Relaxed structures from a DFT study of cubic BN (F-43m) with C on 6.25% of the N sites (5.3×10²¹ cm⁻³); periodic array of neutral dopants, at the undoped r2SCAN lattice

They can include metastable forms, forms that only their symmetry keeps from distorting, and reference structures, such as a clean host or a free molecule. Many lattices were held, and may come from another functional.

A doped cell (B16CN15), relaxed in r2SCAN on the undoped crystal's lattice:
{"group": "R3m", "cell": {"a": 10.21, "c": 6.252}, "sites": [["B", "3a", 0, 0, 0.2518], ["B", "9b", 0.0838, 0.1677, 0.9165], ["B", "9b", 0.1667, 0.0833, 0.5844], ["B", "9b", 0.1669, 0.3338, 0.5833], ["B", "18c", 0.0003, 0.2498, 0.2501], ["C", "3a", 0, 0, 0.0003], ["N", "9b", 0.0836, 0.1672, 0.6651], ["N", "9b", 0.1667, 0.3334, 0.3337], ["N", "9b", 0.1677, 0.0839, 0.335], ["N", "18c", 0.0822, 0.4153, 0.6673]]}
